{"compound": "Lu8Te", "space_group": "No. 189", "method": "r2SCAN meta-GGA", "volume [Å³/atom]": 28, "measured": "volume 28.74 Å³/atom (diffraction)"}
{"compound": "PbSn4Te5", "space_group": "No. 139", "system": "+3% biaxial (100) strain at constant perpendicular cell length", "method": "r2SCAN meta-GGA", "energy relative to the unstrained cell [meV/atom]": 17.54, "mean in-plane stress, positive in tension [GPa]": 2.638}
{"compound": "cubic perovskite BaMoO3", "space_group": "No. 221", "system": "biaxially strained by +2% in the (110) plane", "method": "vdW-DF-C09", "remark": "doubtful: the k-mesh, or the interpolation on it, may be too coarse", "density of states within about 0.2 eV of the Fermi level [states/eV per atom]": 0.393}
{"compound": "TiMo3Se8", "space_group": "No. 44", "method": "GFN1-xTB (tight binding)", "remark": "doubtful: it relaxed to a cell whose proportions differ from the given one's by over 8%", "calculated band gap [eV]": 0.0}
{"compound": "VNb2CN2", "space_group": "P-6m2", "method": "DFT (PBE)", "remark": "doubtful: it includes the strain energy of another functional's geometry", "energy of formation [eV/atom]": -0.8}
{"compound": "Mg2Zn3S4Se", "space_group": "No. 160", "system": "+3% strain applied along the [11-20] axis", "method": "DFT (PBEsol)", "mean electron mass [m_e]": 0.17}
{"compound": "NaFeS2O8", "space_group": "No. 12", "method": "PET-OMat-S (machine-learned potential)", "shear modulus (Hill average) [GPa]": 27.05, "Young's modulus (Hill average) [GPa]": 65.56, "Poisson's ratio (Hill average)": 0.212, "longitudinal speed of sound in a polycrystal [km/s]": 5.075, "transverse speed of sound in a polycrystal [km/s]": 3.069, "elastic Debye temperature [K]": 429.0}
{"compound": "HfZrTiN3", "space_group": "No. 156", "method": "DFT-LDA", "energy of formation [eV/atom]": -2.2}
{"compound": "Co3GeSi2", "space_group": "Cmmm", "system": "-2% biaxial strain in the (010) plane", "method": "DFT (PBEsol)", "density of states within about 0.2 eV of the Fermi level [states/eV per atom]": 0.814, "spin polarisation near the Fermi level [%]": -27.36, "largest spin moment on one atom [μB]": 0.360, "mean in-plane stress, positive in tension [GPa]": -4.677}
{"compound": "NiSe", "space_group": "F-43m", "method": "MACE-MPA-0 (machine-learned potential)", "remark": "without LO-TO splitting", "top optical phonon [cm-1]": 220}
{"compound": "HfNF", "space_group": "No. 216", "method": "DFT (PBEsol)", "Poisson's ratio (Hill average)": 0.322, "longitudinal speed of sound in a polycrystal [km/s]": 5.765, "transverse speed of sound in a polycrystal [km/s]": 2.953, "elastic Debye temperature [K]": 440.2}
{"compound": "CSi11", "space_group": "No. 156", "method": "SevenNet-l3i5 (machine-learned potential)", "energy of formation [eV/atom]": 0.2}
{"compound": "ordered MoS0.25Se1.75", "space_group": "No. 6", "system": "biaxially strained by +1.5% in the (001) plane", "method": "r2SCAN+D3(BJ)", "lattice constant a [Å]": 5.772, "lattice constant b [Å]": 3.334, "lattice constant c [Å]": 12.86, "density [g/cm³]": 6.501, "mean distance to the nearest neighbour [Å]": 2.505, "shortest distance from S to its first shell of neighbours [Å]": 2.415}
{"compound": "spinel CdCr2S4", "system": "ferromagnetic configuration", "method": "vdW-DF-cx", "energy of formation [eV/atom]": -0.9}
{"compound": "Ga4TeSeS2", "space_group": "No. 156", "system": "biaxially strained by -2% in the (0001) plane", "method": "DFT-LDA", "energy relative to the unstrained cell [meV/atom]": 7.269, "mean in-plane stress, positive in tension [GPa]": -2.558}
{"compound": "WSSe", "system": "two-dimensional crystal", "method": "PET-MAD-S 1.6 (machine-learned potential)", "mean in-plane Young's modulus of the sheet [N/m]": 125.2}
{"compound": "WS2", "space_group": "No. 194", "system": "biaxially strained by +4.5% in the (0001) plane", "method": "SevenNet-l3i5+D3(BJ) (machine-learned potential)", "energy relative to the unstrained cell [meV/atom]": 58.33, "mean in-plane stress, positive in tension [GPa]": 11.18}
{"compound": "Ba2MnAs2O8", "space_group": "No. 12", "method": "PBE+U", "lattice constant a [Å]": 12.57, "lattice constant b [Å]": 5.549, "lattice constant c [Å]": 7.134, "β of the conventional cell [°]": 106.4}
{"compound": "ordered MoSe1.5Te0.5", "space_group": "No. 156", "system": "biaxially strained by +1.2% in the (0001) plane", "method": "DFT (PBE)", "remark": "doubtful", "mean electron mass [m_e]": 0.57}
{"compound": "LiSrMn2F8", "space_group": "No. 97", "method": "PBE+U", "largest spin moment on one atom [μB]": 4.320}
{"compound": "Cd4Sn2SiGeO12", "space_group": "R-3", "method": "DFT (PBE)", "volume [Å³/atom]": 11}
{"compound": "ordered InP0.25As0.75", "space_group": "No. 25", "method": "GFN1-xTB (tight binding)", "elastic Debye temperature [K]": 187.0}
{"compound": "TaNbP2", "space_group": "C2", "system": "-1% biaxial strain in the (010) plane", "method": "DFT (PBE)", "volume [Å³/atom]": 16}
{"compound": "ordered Sn1.5Si3.5C", "space_group": "No. 156", "method": "DFT (PBEsol)", "lattice constant a [Å]": 3.915, "lattice constant c [Å]": 18.93, "density [g/cm³]": 3.811, "mean distance to the nearest neighbour [Å]": 2.253, "shortest distance from Sn to its first shell of neighbours [Å]": 2.130, "longest distance from Sn to its first shell of neighbours [Å]": 2.589}